[r²SCAN+rVV10] NaTaSe₂ (P-6m2): volumetric mass density = 7.49 g/cm3, energy relative to competing phases = 33 meV/atom, atomisation energy per atom = 4.79 eV per atom
[r²SCAN+rVV10] Ag₈Hg₃HfSn₃TcTe₈Se₈ (C2), (021) surface (remark: perhaps lowered by a distortion): specific surface energy = 0.4 J m⁻²
[r²SCAN] Hf₃Zr₉O₂₃ (P1), neutral vacancy on the Zr sublattice, Zr-rich chemical potentials: defect formation enthalpy ΔHf = 3.1 eV
[r²SCAN+D4] GaAlIr₂Te₈ (P2/m): volumetric mass density = 8.18 g/cm3, energy relative to competing phases = 84 meV/atom, total DOS at the Fermi energy = 0.43 per eV per atom
[r²SCAN] LiV4O10 (C2/m), (001) surface (remark: on (001), next to O and V): EFS(H₂ dissociation, adjacent fragments, r²SCAN) = 1.14 eV
[HSE] MgTiVO₄ (P4₁22): computed smallest valence-to-conduction band separation at the same k-point = 1.66 eV
[a learned potential, in random cells that it relaxed and DFT didn't] Nb₅MoTe₄ (Cmmm), pair: Mo Nb: chemical ordering energy from an ML potential on its own optimized structures, without DFT reoptimization = 21 meV/atom
[r²SCAN] Ba3Ta6Si4O26 (P-62m): enthalpy of formation = -3.2 eV per atom
[r²SCAN+rVV10] Zr₂In₂Si₃Te (P2₁/m): net magnetization = 0.0 Bohr magnetons per atom
[r²SCAN] thortveitite-type Sc₂Si₂O₇, (111) surface: specific surface energy = 1.2 J m⁻²
[HSE] SrCa₂WO₆ (R3): optical dielectric constant = 3.67, min. optical phonon freq. (Γ point) = 128 cm⁻¹, frequency of the highest optical mode at the Γ point (LO–TO splitting included) = 830 cm⁻¹
[r²SCAN+rVV10] NiAs-type CrSb: enthalpy of formation = -0.1 eV per atom; vs expt.: formation enthalpy -6 kJ/mol (give or take 0.028, at 298 K, by direct synthesis calorimetry)